{"formula": "B2Al2NAs2P", "sg": "P1", "xc": "r2SCAN", "mean electron mass [m_e]": 0.28}
{"formula": "Cs2SI3ClBr2", "sg": "Fmm2", "xc": "HSE06", "calculated band gap [eV]": 1.63}
{"formula": "CdHg3Te4", "sg": "R3m", "case": "at p = 1.5 GPa", "xc": "HSE06", "calculated band gap [eV]": 0.30}
{"formula": "Al3InAs4", "sg": "P-43m", "case": "at p = 3 GPa", "xc": "LDA", "calculated band gap [eV]": 1.53}
{"formula": "Sc2GaAlN4", "sg": "P3m1", "xc": "SevenNet-l3i5 (machine-learned potential)", "energy of formation [eV/atom]": -1.26}
{"formula": "Sn4Si3C", "sg": "P3m1", "case": "under biaxial strain of +2.25% in the (0001) plane", "xc": "HSE06", "lowest optical phonon at the zone centre (negative if imaginary) [cm⁻¹]": 48.40}
{"formula": "CaAl2Ge2", "sg": "P-3m1", "measured": "volume 21.68 Å³/atom (293 K, diffraction)", "xc": "r2SCAN", "volume [Å³/atom]": 21.5}
{"formula": "NbAu2", "sg": "I4/mmm", "xc": "MACE-MPA-0 (machine-learned potential)", "remark": "without LO-TO splitting", "top optical phonon [cm-1]": 188}
{"formula": "Hf4TaW3Si4", "sg": "I-42m", "xc": "r2SCAN", "volume [Å³/atom]": 17.0}
{"formula": "nine-layer rhombohedral BaRuO3", "case": "-3.6% uniaxial deformation along [11-20]", "xc": "r²SCAN+SOC", "energy relative to the unstrained cell [meV/atom]": 8.965, "uniaxial stress, positive in tension [GPa]": -5.814}
{"formula": "K2CuF2Br2", "sg": "C2/m", "xc": "r²SCAN+rVV10", "largest spin moment on one atom [μB]": 0.691}
{"formula": "Ni2B", "sg": "I4/mcm", "case": "-1.2% uniaxial deformation along [001]", "xc": "PET-OMAD-S (machine-learned potential)", "remark": "without LO-TO splitting", "top optical phonon [cm-1]": 495}
{"formula": "CaO", "sg": "P63/mmc", "case": "under biaxial strain of +0.75% in the (0001) plane", "measured": "unstrained CaO (Fm-3m): band gap 6.9 eV (direct, optical)", "xc": "r²SCAN+D4", "calculated band gap [eV]": 3.65}
{"formula": "InAlCl6", "sg": "C2", "case": "under biaxial strain of +0.5% in the (001) plane", "xc": "M06-SX", "calculated smallest direct gap [eV]": 5.781}
{"formula": "Ti3TaIn2", "sg": "P-3m1", "xc": "r2SCAN", "phonon-limited resistivity at 300 K [μΩ cm]": 49.7}
{"formula": "In4Ga2AlAsSb6", "sg": "Cm", "xc": "r2SCAN", "energy of formation [eV/atom]": -0.25}
{"formula": "mitrofanovite Pt3Te4", "sg": "R-3m", "xc": "rVV10", "density of states within about 0.2 eV of the Fermi level [states/eV per atom]": 0.429}
{"formula": "CsLiMnTe2", "sg": "I-4m2", "case": "under biaxial strain of -0.8% in the (001) plane", "xc": "LDA+U+SOC", "remark": "not the ground state", "largest spin moment on one atom [μB]": 4.519, "largest orbital moment on one atom, in size [μB]": 0.018}
{"formula": "BAl3AsSb3", "sg": "R3m", "xc": "PET-OMAD-S (machine-learned potential)", "energy of formation [eV/atom]": 0.05}
{"formula": "La2Au4Zn3Cd", "sg": "C222", "xc": "r²SCAN+D3(BJ)-ATM", "density of states within about 0.4 eV of the Fermi level [states/eV per atom]": 0.507, "energy of mixing from LaAu2Zn2 and LaAu2Cd2 in the I4/mmm structure [meV/atom]": 9.968}
{"formula": "LaGaSe2", "sg": "P21", "xc": "HSE06", "remark": "without LO-TO splitting", "top optical phonon [cm-1]": 230}
{"formula": "2H-WS2", "sg": "P63/mmc", "case": "+2.25% uniaxial strain along [11-20]", "measured": "unstrained WS2 (2H, P63/mmc): band gap 1.4 eV (bulk, indirect)", "xc": "DD-r²SCANH", "calculated band gap [eV]": 1.47}
{"formula": "InAlPAs", "sg": "Pmm2", "case": "under biaxial strain of -1.2% in the (010) plane", "xc": "r2SCAN", "longest distance from In to its first shell of neighbours [Å]": 2.591, "strain normal to the (010) plane [%]": 0.805}
{"formula": "TiZrSi2", "sg": "C2/m", "xc": "MS-B86bl", "density of states within about 0.2 eV of the Fermi level [states/eV per atom]": 0.510, "mean Fermi velocity [10⁵ m/s]": 4.526}